HSE06@PBE predicts that AlN (P-6m2) has a calculated bandgap energy of 2.88 eV. In the lab, AlN (wurtzite, P63mc) shows a band gap of 6.2 eV (300 K, direct).

PBEsol predicts that the (001) surface of Cu3Al2 (C2/m) (4.3 Å film) has a calculated bandgap energy of 0.00 eV. Experiment gives bulk Cu3Al2 (δ) a band gap of 0 eV (metallic, no gap).

rev-vdW-DF2 gives a freestanding sheet of ReAg₂Cl₆ (R3̄) (2-layer) a calculated bandgap energy of 0.65 eV.

WC predicts that LiCo₃Fe₃Si₃Ge (R3m) has a calculated bandgap energy of 0.00 eV.

MS2 gives a (110)-oriented surface of tin(IV) sulfide (I4̄2d) (slab thickness = 7.8 Å) a calculated bandgap energy of 2.06 eV. Experimentally, bulk SnS2 (P-3m1) has a band gap of 2.2 eV (298 K, direct).

LDA predicts that beta-Cu2HgI4 (I-42m) has a calculated bandgap energy of 0.43 eV. In the lab, Cu2HgI4 (I-42m) shows a band gap of 1.96 eV (film, optical measurement).

PBEsol predicts that tungstic oxide (P2₁/c) (remark: doubtful) has a calculated bandgap energy of 1.70 eV. Experimentally, WO3 (monoclinic) has a band gap of 2.6 eV (approximate value).

PBE predicts that a (010)-oriented surface of In₂GaP₂As (Imm2) (slab thickness = 6.1 Å) has a calculated bandgap energy of 0.40 eV.

LDA predicts that a film with its surfaces parallel to the (001) planes of Li₂AgSn₂ (about 10 Å thick, orientation given in the ordered crystal's axes, with cadmium in place of the outermost lithium) has a calculated bandgap energy of 0.00 eV.

revPBE+D3(BJ) gives a (001)-oriented surface of rocksalt cadmium(II) oxide (slab thickness = 11.6 Å) a calculated bandgap energy of 0.00 eV. In the lab, CdO (Fm-3m) shows an optical gap of 2.29 eV (polycrystal, direct, Burstein-shifted, electron concentration 0.9 to 1.6e20 cm-3, photocurrent quantum yield spectra).

PBEsol gives a (0001)-oriented surface of corundum-type rhodium sesquioxide (slab thickness = 6.9 Å) a calculated bandgap energy of 0.27 eV. In experiments on bulk Rh2O3 (Rh2O3-I, corundum, R-3c), the optical gap is 1.22 eV (indirect, weak transition near 830 nm, reflectance).

HSE06@PBE predicts that calcium iodide (Pnnm) has a calculated bandgap energy of 4.73 eV. Measurements on CaI2 (P-3m1) find a band gap of 6.0 eV.

HSE06 gives CdZnSSe (P3m1) a calculated bandgap energy of 1.60 eV. Measurements on Cd0.5Zn0.5S0.5Se0.5 (wurtzite, P63mc) find a band gap of 2.43 eV (film, 300 K, optical transmission).

RPBE gives a (100)-oriented surface of W₂Ni (I4/mmm) (slab thickness = 8.0 Å) a calculated bandgap energy of 0.00 eV.

HSEsol predicts that TiGeO₄ (Cmmm) has a calculated bandgap energy of 2.75 eV.

vdW-DF-C09 gives the (110) surface of rock-salt TaC (Fm-3m) (11.0 Å film) a calculated bandgap energy of 0.00 eV.

PBE predicts that the (11-20) surface of MgIn2TiN4 (P-6m2) (7.0 Å film) has a calculated bandgap energy of 0.81 eV.

HSE06 predicts that In₃PAs₂ (I4̄m2) has a calculated bandgap energy of 0.69 eV. Measurements on In3PAs2 (alloy, F-43m) find a band gap of 0.7 eV (0 K, transmission edge and photoluminescence).

PBE gives a (100)-oriented surface of AuAl (P2₁/m) (slab thickness = 6.4 Å) a calculated bandgap energy of 0.00 eV. As measured, bulk AuAl (monoclinic B31, P21/m) has a band gap of 0 eV (metallic, no gap).

HSE06 predicts that the (010) surface of MgSc2GeO6 (P21/c) (10.6 Å film) has a calculated bandgap energy of 4.63 eV.

LDA predicts that a film with its surfaces parallel to the (112̄0) planes of AlBN₂ (~7 Å slab cut parallel to {110} of the cubic parent structure, with Sb occupying the outermost Al sites) has a calculated bandgap energy of 1.89 eV.

PBE predicts that KPb (P4/mmm) has a calculated bandgap energy of 0.00 eV.

GW (G0W0 from PBE) predicts that Al₂PAs (R3m) has a calculated bandgap energy of 2.00 eV.

HSEsol gives a (112̄0)-oriented surface of Hg₂SSe (P3m1) (slab thickness = 4.3 Å) a calculated bandgap energy of 2.24 eV.